formula	symmetry	system	functional	remark	result	measured
europium silver oxide (EuAgO₂)	R3̄m	-	PBE	-	net spin moment 1.50 μB/atom	-
potassium orthovanadate	I4̄2m	-	r2SCAN	-	mass per unit volume 2.398 g/cm^3; mean nearest-neighbour distance 2.066 Å; a-axis length 5.595 Å; c-axis lattice parameter 10.27 Å; ⟨d_NN⟩ (K site, 4-fold coordination) 2.641 Å	a = 5.93, c = 8.11 Å (diffraction)
TiGeSe₄	P2/m	on the lattice of TiSnSe4	LDA	-	DOS at the Fermi level 0.447 states/eV per atom	-
BaSrFeBiO₆	F4̄3m	+0.5% uniaxial strain along [110]	PBEsol	not the ground state	mass per unit volume 7.103 g/cm^3; mean nearest-neighbour distance 2.082 Å; min. Sr–1NN distance 2.746 Å; maximum first-shell Sr–neighbour separation r_max 3.061 Å; mean ε_trans -0.189 %	-
Ga2Al2SbAs3	Cm	-	r2SCAN	doubtful	electron effective mass m* 0.07 m0	-
indium phosphide	-	+0.5% biaxial strain in the (001) plane	PBEsol+D3(BJ)	-	mean atomic volume 25.3 A^3/atom	unstrained InP (F-43m): volume = 25.03 Å³/atom (diffraction)
Co2SSe	P4mm	-	r2SCAN	doubtful: it includes the strain energy of another functional's geometry	ΔE_f -0.27 eV per atom	-
barium bismuth tantalum oxide (Ba₂BiTaO₆)	R3̄	+2.4% biaxial strain in the (10-10) plane	r2SCAN	doubtful: the cells may differ in a second way, such as a distortion that only some of them made, so their differences needn't come from the stated change	calculated E_g 2.72 eV	Ba2BiTaO6 (R-3): band gap = 3.2 eV (film, 40 nm, optical absorption)